Simulation summary

[HSE06] rock-salt TiC (space group Fm-3m), +2% uniaxial strain along [111], other dimensions held: frequency of the lowest Γ-point optical mode (negative values denote imaginary frequencies) = 499.8 cm^-1
[HSE06] monoclinic BiO2 (space group C2/c, No. 15): average volume per atom = 14.9 A^3/atom; vs experimental value: volume 13.98 Å³/atom (diffraction)
[PET-OMat-S (machine-learned potential)] rhombohedral Cd4MgS5 (space group R3m, No. 160): formation enthalpy = -0.80 eV per atom
[PBEsol] monoclinic CdHg2MgS4 (space group Cm, No. 8): average volume per atom = 24.4 A^3/atom
[PBEsol] CdTl4Sb4Te (space group R3m): formation enthalpy = 0.08 eV per atom
[PBEsol] KRhTe2 (space group R-3m): average volume per atom = 27.4 A^3/atom
[r2SCAN] monoclinic AlGa2V3Zn6 (space group C2/m, No. 12): density = 7.185 g/cm³, mean nearest-neighbor separation = 2.648 Å, cell length a = 9.400 Å, lattice parameter b = 5.316 Å, cell parameter along the c axis = 6.584 Å, conventional unit cell angle β = 91.67 degrees
[HSE06] cubic TiZn4Zr (space group F-43m, No. 216): net magnetization = 0.45 Bohr magnetons per atom